Li2TaSbO6 (R-3)
functional: PBE+U
harmonic mean of the directional hole effective masses: 2.041 m_0

Sr2TiSnO6 (I4/m), +2.4% biaxial strain in the (001) plane
functional: optB88-vdW
average electron effective mass: 0.50 m_0

La3NiO6 (Cmc2_1)
functional: r2SCAN
largest atomic spin magnetic moment: 1.880 μ_B

Pb3Ge5 (P3m1)
functional: PET-OMat-S (machine-learned potential)
B0: 40 GPa

rock-salt hafnium mononitride
functional: LDA
c44: 126.3 GPa
VRH Poisson's ratio: 0.258
longitudinal wave speed cL in a polycrystal: 6.136 km s⁻¹
transverse sound velocity vt of the polycrystalline aggregate: 3.505 km s⁻¹
Debye temperature from elastic constants: 519.5 K
experiment: C44 150 GPa (295 K, neutron scattering), Poisson's ratio 0.25 (cubic), Debye temperature 291 K (NaCl type, 298 K, diffraction, X-ray Debye-Waller factors)

LiYPCl (R3m), +2.25% biaxial strain in (0001), no Poisson relaxation
functional: LDA
calculated band gap: 1.95 eV

Cs2SnI6 (Fm-3m), -1.5% biaxial strain in the (001) plane
functional: PET-MAD-S 1.6 (machine-learned potential)
strain-induced change in total energy: 0.998 meV atom⁻¹
average in-plane stress (tensile positive): -0.254 GPa

CsCl-type nickel monosilicide
functional: PBE
average volume per atom: 11.4 Å³/atom
experiment: NiSi (Pnma): volume 12.15 Å³/atom (diffraction)